| Compound | Space group | System | Theory | Remark | Volume [Å³/atom] | experiment |
|---|---|---|---|---|---|---|
| Ag2Cu2O6Te | C2/m, No. 12 | - | r2SCAN meta-GGA | - | 14 | - |
| Bi2FeAlO6 | R3 | +0.75% biaxial strain in the (0001) plane | MACE-MPA-0 (machine-learned potential) | - | 12 | - |
| PbSn3Te4 | Pm-3m, No. 221 | - | DFT (PBE) | - | 34 | - |
| NiCuAl | I-4m2 | - | EAM (force field) | doubtful | 16 | - |
| WMoS2Te2 | P3m1 | +3% biaxial strain in the (0001) plane | PBE+D3(BJ) | - | 21 | - |
| SnGe3 | P-4m2 | +1% biaxial strain in the (110) plane | r2SCAN meta-GGA | - | 26 | - |
| beta-MnO2 | - | - | DFT (PBE) | not the ground state | 10 | volume 9.25 Å³/atom (diffraction) |
| Ga3AlN2P2 | P3m1 | - | DFT (PBEsol) | - | 15 | - |
| Si-XII | - | - | DFT (PBE) | - | 18 | Si (Fd-3m): volume 20.02 Å³/atom (diffraction) |
| AlAsGaN | P3m1, No. 156 | - | DFT (PBEsol) | - | 16 | - |
| AlCoNi2 | R3m, No. 160 | - | EAM (force field) | doubtful: it relaxed to a cell whose proportions differ from the given one's by over 8% | 12 | - |
| CdHg | P-6m2, No. 187 | - | PET-OMat-S (machine-learned potential) | - | 25 | - |
| CaV4Ag3O12 | Im-3 | - | PBE+U | - | 11 | - |
| Ge2SbScTe5 | Cm, No. 8 | - | DFT (PBEsol) | - | 29 | - |
| Cu6Ir3Pt | P-6m2 | at 8 GPa | DFT-LDA | - | 12 | - |
| Mn2NbO8Ti | Cmmm, No. 65 | - | r2SCAN meta-GGA | not the ground state | 10 | - |
| rock-salt NTi | Fm-3m, No. 225 | - | optB88-vdW | - | 10 | volume 9.49 Å³/atom (diffraction) |
| AuCu4GdZn | Pnma, No. 62 | - | PBE+U | - | 16 | - |
| cubic perovskite CdCl3Cs | - | - | PET-OMAD-S (machine-learned potential) | - | 28 | volume 28.12 Å³/atom (diffraction) |
| tetragonal O2Zr | - | (001) in-plane biaxial strain of +3.6% | DFT (PBE) | - | 12 | unstrained O2Zr (P42/nmc): volume 11.16 Å³/atom (diffraction) |
| Cd2MgSe3 | P3m1, No. 156 | P3m1 atomic arrangement with 33% mixed pairs | SevenNet-l3i5 (machine-learned potential) | - | 29 | - |
| PbHg3S4 | R3m | - | MACE-MPA-0 (machine-learned potential) | - | 29 | - |
| F4In2Ni | I4/mmm, No. 139 | - | r2SCAN+rVV10 | not the ground state | 16 | - |
| H2NbO6Ta | R3, No. 146 | - | MACE-MPA-0 (machine-learned potential) | - | 9 | - |
| MgSnCd2Se4 | C2/m | at 12 GPa | DFT-LDA | - | 20 | - |
| Ba2O6TaZr | P4/mmm, No. 123 | - | MACE-MPA-0 (machine-learned potential) | - | 15 | - |
| Fe4Co3Pt | P4/mmm | - | AM05 | - | 12 | - |
| rock-salt InN | Fm-3m, No. 225 | - | r2SCAN meta-GGA | - | 13 | InN (P63mc): volume 15.39 Å³/atom (diffraction) |
| AlAs2B | R3m, No. 160 | - | r2SCAN+D3(BJ) | - | 18 | - |
| K | Im-3m, No. 229 | 4 GPa | r2SCAN meta-GGA | - | 47 | K (Im-3m) at ambient pressure: volume 75.62 Å³/atom (diffraction) |
| CdMgSSe | P3m1, No. 156 | - | SevenNet-l3i5 (machine-learned potential) | - | 26 | - |
| Al3B3N4P2 | P3m1, No. 156 | - | rev-vdW-DF2 | - | 13 | - |